DFT results

As measured, C (Fd-3m) has a volume of 5.67 Å³/atom (283 K, diffraction). non-SCC DFTB (tight binding) gives diamond (C) a cell volume per atom of 6 Å³ per atom.

GFN1-xTB (tight binding) predicts that ordered In0.5Ga0.5N (P3m1) (biaxial ε∥ = -3%, (11-20) plane) has a cell volume per atom of 14 Å³ per atom.

SevenNet-l3i5 (machine-learned potential) predicts that Cs2Nb2I3Br3 (Amm2) (-0.5% biaxial strain in the (001) plane) has a cell volume per atom of 40 Å³ per atom.

PET-OMAD-S (machine-learned potential) gives Be2Hf2AlSb (P-6m2) (biaxial ε∥ = +0.8%, (0001) plane) a cell volume per atom of 16 Å³ per atom.

PBE+D3(BJ) predicts that ordered SnS0.5Se1.5 (P-3m1) (pressurized to 0.5 GPa) has a cell volume per atom of 24 Å³ per atom.

r²SCAN gives Mo6InS8 Chevrel phase a cell volume per atom of 19 Å³ per atom.

GGA-PBEsol predicts that CuNiSe2 (P3m1) (biaxial ε∥ = +2%, (0001) plane) has a cell volume per atom of 18 Å³ per atom.

GGA-PBE predicts that KTiS2 (R-3m) (biaxial ε∥ = +3%, (11-20) plane) has a cell volume per atom of 22 Å³ per atom.

GGA-PBE gives ordered CdSe0.5Te0.5 (R3m) (biaxial ε∥ = +2%, (0001) plane) a cell volume per atom of 34 Å³ per atom.

PET-OMat-S+D3(BJ) (machine-learned potential) predicts that Tl2Te5 (I4/m) (biaxial ε∥ = -0.8%, (110) plane) has a cell volume per atom of 33 Å³ per atom.

GGA-PBEsol gives HgCd3S2Se2 (Pmm2) a cell volume per atom of 27 Å³ per atom.

Experimentally, GaPO4 (P3121) has a volume of 12.60 Å³/atom (173 K, diffraction). GGA-PBE predicts that GaPO4 (I-4) has a cell volume per atom of 16 Å³ per atom.

GGA-PBEsol gives Ta2NbVC3 (R3m) (pressurized to 5 GPa) a cell volume per atom of 11 Å³ per atom.

Experimentally, Ti (P63/mmc) has a volume of 17.66 Å³/atom (diffraction). CHGNet 0.3.0 (machine-learned potential) gives alpha-Ti a cell volume per atom of 17 Å³ per atom.

PET-MAD-S 1.6 (machine-learned potential) predicts that WNb (Cmmm) has a cell volume per atom of 17 Å³ per atom.

MACE-MPA-0 (machine-learned potential) gives ordered Ta0.5Nb0.5N (Cm) a cell volume per atom of 13 Å³ per atom.

DFT-LDA predicts that KScTi2O6 (P4/mmm) has a cell volume per atom of 11 Å³ per atom.

r²SCAN gives CaAl2SnO6 (R32) (pressurized to 10 GPa) a cell volume per atom of 10 Å³ per atom.

Experimentally, MgO (Fm-3m) has a volume of 9.31 Å³/atom (296 K, diffraction). SevenNet-0 (machine-learned potential) gives MgO (F-43m) a cell volume per atom of 12 Å³ per atom.

GGA-PBEsol predicts that ordered In0.5Ga0.5Sb (P3m1) has a cell volume per atom of 32 Å³ per atom.

PET-MAD-S 1.6 (machine-learned potential) gives In2BAlN4 (I-42m) a cell volume per atom of 11 Å³ per atom.

rev-vdW-DF2 predicts that CuGeSb2Te5 (P3m1) (-1.5% uniaxial strain parallel to [1-100]) has a cell volume per atom of 28 Å³ per atom.

GGA-PBEsol predicts that Co3NiCu (R3m) (+1.6% uniaxial strain parallel to [0001]) has a cell volume per atom of 11 Å³ per atom.

When CuAlO2 (R-3m) is measured, the volume is 10.04 Å³/atom (diffraction). GGA-PBEsol gives CuAlO2 (R-3m) a cell volume per atom of 9 Å³ per atom.